| crystal | symmetry | case | experiment | functional | remark | result |
|---|---|---|---|---|---|---|
| HfSn2PtSe8 | Cm | 2D sheet, 2 layers | - | rev-vdW-DF2 | - | E_vac − E_VBM 5.89 eV |
| cubic TiAl3 | - | Cd-on-Ti substitution, 11.1% Cd | - | DFT (PBEsol) | - | density of states within about 0.4 eV of the Fermi energy 0.508 states/eV per atom |
| AlAsSiS | P3m1 | sheet, 1 layer | - | DFT-LDA | doubtful: it includes the strain energy of another functional's geometry | E_f -0.47 eV/atom |
| ordered ScAs0.5Sb0.5 | P4/mmm | (110) slab, 8.4 Å film | - | r2SCAN meta-GGA | - | workfunction 4.13 eV |
| Ni3CuAl6 | P3m1 | Ga-on-Al substitution (site 1 of 6), 4.17% Ga | - | r2SCAN+rVV10 | - | density of states within about 0.4 eV of the Fermi energy 0.214 states/eV per atom |
| Li2UN2 | P-3m1 | neutral Li antisite on the U site, 30-atom cell | - | SCAN+rVV10 | - | density of states within about 0.4 eV of the Fermi energy 0.529 states/eV per atom; DOS spin polarization near EF 86.97 %; total spin magnetic moment of the cell 7 Bohr magnetons; largest atomic spin magnetic moment 1.930 Bohr magnetons |
| Sr2RuNiSi2 | P-4m2 | - | - | r2SCAN meta-GGA | - | V/N 24.1 Å^3/atom |
| ordered In0.75Ga0.25Te0.25Se0.75 | Pm | - | - | MACE-MPA-0+D3(BJ) (machine-learned potential) | - | V/N 30.1 Å^3/atom |
| TaTi3C4 | Cmmm | neutral C monovacancy (next to 2 Ta and 4 Ti), 32-atom cell | - | r2SCAN+D3(BJ)-ATM+SOC | - | density of states within about 0.4 eV of the Fermi energy 0.218 states/eV per atom |
| ordered LaIn0.5Ga0.5 | P4/mmm | - | - | DFT-LDA | - | density of states within about 0.2 eV of the Fermi energy 0.668 states/eV per atom; mean Fermi speed 3.206 10⁵ m/s |
| MoRh2Co | I4/mmm | (100) slab, 3.8 Å film | - | DFT-LDA | - | density of states within about 0.2 eV of the Fermi energy 1.856 states/eV per atom; largest atomic spin magnetic moment 1.449 Bohr magnetons |
| Sr2Sc2Bi2S | I4/mmm | (100) slab, 7.3 Å film | - | HSE06 hybrid DFT | - | workfunction 3.02 eV |
| WNiSi | - | (001) film, about 10 Å thick (on the ordered crystal's own axes) | - | HSEsol | - | workfunction 4.66 eV |
| ZnAl4As4Se | R3m | (11-20) slab, 8.0 Å film | - | HSE06 hybrid DFT | - | electron affinity 3.93 eV |
| TiWP2 | P-3m1 | neutral Ti antisite on the W site, 36-atom cell | - | r2SCAN meta-GGA | - | mean outward displacement of first-shell atoms from the defect site -0.005 Å; maximum atomic displacement in the host lattice 0.061 Å |
| TiVO4 | P2_1/m | (010) slab, 7.3 Å film | - | r2SCAN meta-GGA | - | largest atomic spin magnetic moment 1.362 Bohr magnetons |
| NiAlSn | F-43m | neutral Sn monovacancy, 24-atom cell | - | SCAN+rVV10 | - | density of states within about 0.4 eV of the Fermi energy 0.389 states/eV per atom |
| VZrCN | R-3m | (11-20) slab, 7.7 Å film | - | DFT-LDA | - | workfunction 3.56 eV |
| SrPdAgSi2 | I-4m2 | La substituting for Sr, 1 in 5 | - | r2SCAN meta-GGA | - | a-axis length 4.359 Å; c-axis lattice parameter 10.09 Å; ⟨dNN⟩ (dopant site, 16-fold coordination) 3.308 Å; per-atom volume change ΔV/V0 -0.266 % |
| anatase TiO2 | I4_1/amd | (101) slab, 3.5 Å film | bulk TiO2 (anatase, I41/amd): band gap = 3.2 eV | HSE06 hybrid DFT | - | calculated electronic band gap 4.83 eV |
| TiIrP | P31m | Te substituting for P (9-fold site), 1 in 9 | - | DFT-LDA | doubtful: it includes the strain energy of another functional's geometry | substitutional energy 3.40 eV |
| Sc4Ag2CuAl | R-3m | neutral Sc monovacancy (8-fold site), 32-atom cell | - | HSE06 hybrid DFT | - | density of states within about 0.4 eV of the Fermi energy 0.560 states/eV per atom |
| AuHf | P4/nmm | (001) surface, 6.3 Å film | - | DFT (PBEsol) | - | density of states within about 0.2 eV of the Fermi energy 1.946 states/eV per atom |
| RbO2F2 | C2/m | (100) surface, 10.0 Å film | - | DFT (PBEsol) | - | density of states within about 0.2 eV of the Fermi energy 0.561 states/eV per atom |
| CaRh3Ga2 | P6/mmm | Pb-on-Ga substitution, 1 in 12 | - | PET-MAD-S 1.6 (machine-learned potential) | - | substitutional energy 1.67 eV |
| Li2MgIn | Fm-3m | (110) slab, 14.1 Å film | - | DFT (PBEsol) | - | density of states within about 0.2 eV of the Fermi energy 0.403 states/eV per atom |
| In2GaPSb2 | P3m1 | (11-20) slab, 8.7 Å film | - | r2SCAN meta-GGA | - | surface energy γ 0.48 J/m² |
| MgPb3S2Se2 | R-3m | (10-10) slab, 4.7 Å film | - | PET-OMat-S (machine-learned potential) | - | surface energy γ 0.18 J/m² |
| beta-Al2TiO5 | Cmcm | Li substituting for Al, 1 in 12 | - | r2SCAN meta-GGA | doubtful: the moment doesn't fit the electron count, so bands are partly filled on this k-mesh | total spin magnetic moment of the cell 1.889 Bohr magnetons; largest atomic spin magnetic moment 0.616 Bohr magnetons |
| W2Ga2Al7 | - | thin film exposing the (010) face, about 12 Å thick (on the ordered crystal's own axes), with Cd for the outermost Ga | - | BEEF-vdW | - | workfunction 3.79 eV |
| Co4NiCu | P-6 | - | - | vdW-DF2 | - | density of states within about 0.4 eV of the Fermi energy 1.076 states/eV per atom; DOS spin polarization near EF -66.34 %; largest atomic spin magnetic moment 1.603 Bohr magnetons |
| Hf2CuGa2 | P4/mbm | - | - | DFT (PBEsol) | doubtful | density of states within about 0.2 eV of the Fermi energy 0.400 states/eV per atom |